CeBiNTe₂ in No. 129
functional: r2SCAN meta-GGA
theoretical density: 7.18 g/cm^3
decomposition energy (negative if stable): 89 meV atom⁻¹
cohesive energy (E_coh): 4.06 eV/atom

RbTe2O6 in C2/m
functional: r2SCAN meta-GGA
theoretical density: 5.38 g/cm^3
cohesive energy (E_coh): 3.76 eV/atom

magnesium oxide (MgO)
functional: r2SCAN meta-GGA
theoretical density: 3.60 g/cm^3
decomposition energy (negative if stable): -1570 meV atom⁻¹
cohesive energy (E_coh): 5.25 eV/atom
measured: density 3.58 g/cm³ (periclase, 298 K), cohesive energy 5.2 eV per atom (with the zero-point energy taken out)

MgNiMnF₆ in No. 102
functional: r2SCAN+U
theoretical density: 3.97 g/cm^3
decomposition energy (negative if stable): 7 meV atom⁻¹

Ba₆Mn₅O₁₃ in No. 5
functional: r2SCAN meta-GGA
theoretical density: 5.76 g/cm^3
decomposition energy (negative if stable): 62 meV atom⁻¹
cohesive energy (E_coh): 5.25 eV/atom

Ni₅Cu₂Be₅Zn₂ in No. 99
functional: r2SCAN meta-GGA
theoretical density: 7.27 g/cm^3
decomposition energy (negative if stable): 18 meV atom⁻¹
cohesive energy (E_coh): 4.12 eV/atom
DOS at the Fermi level: 0.34 per eV per atom

Al₂SeO₆ in No. 162
functional: r2SCAN meta-GGA
theoretical density: 4.95 g/cm^3
decomposition energy (negative if stable): 228 meV atom⁻¹
cohesive energy (E_coh): 4.86 eV/atom

CuHgZn in Imma
functional: r2SCAN+rVV10
theoretical density: 12.04 g/cm^3
decomposition energy (negative if stable): 101 meV atom⁻¹
cohesive energy (E_coh): 2.16 eV/atom
DOS at the Fermi level: 0.22 per eV per atom

zinc perrhenate (ZnRe₂O₈) in No. 164
functional: optB86b-vdW
theoretical density: 5.34 g/cm^3
decomposition energy (negative if stable): -77 meV atom⁻¹
measured: ZnRe2O8 (phase not stated): density 5.46 g/cm³

mercury(I) oxide (Hg₂O) in No. 8
functional: r2SCAN+D4
theoretical density: 12.03 g/cm^3
decomposition energy (negative if stable): 53 meV atom⁻¹
DOS at the Fermi level: 0.03 per eV per atom

Nb₅C₄N in No. 160
functional: r2SCAN meta-GGA
theoretical density: 7.86 g/cm^3
decomposition energy (negative if stable): 39 meV atom⁻¹
cohesive energy (E_coh): 7.48 eV/atom
DOS at the Fermi level: 0.33 per eV per atom

Ca₄Pd in No. 139
functional: r2SCAN meta-GGA
theoretical density: 2.42 g/cm^3
decomposition energy (negative if stable): 32 meV atom⁻¹
cohesive energy (E_coh): 2.79 eV/atom
DOS at the Fermi level: 0.58 per eV per atom

La₃CrS₆ in No. 58
functional: r2SCAN meta-GGA
theoretical density: 4.84 g/cm^3
decomposition energy (negative if stable): 23 meV atom⁻¹
cohesive energy (E_coh): 5.44 eV/atom

CuBe₆ in No. 148
functional: r2SCAN meta-GGA
theoretical density: 3.31 g/cm^3
cohesive energy (E_coh): 3.82 eV/atom
DOS at the Fermi level: 0.147 per eV per atom

LiCoGa₂ in No. 225
functional: r2SCAN+rVV10
theoretical density: 7.01 g/cm^3
decomposition energy (negative if stable): 61 meV atom⁻¹
cohesive energy (E_coh): 3.40 eV/atom
DOS at the Fermi level: 0.50 per eV per atom

NaMgTl in No. 129
functional: r2SCAN meta-GGA
theoretical density: 5.13 g/cm^3
cohesive energy (E_coh): 1.70 eV/atom
DOS at the Fermi level: 0.561 per eV per atom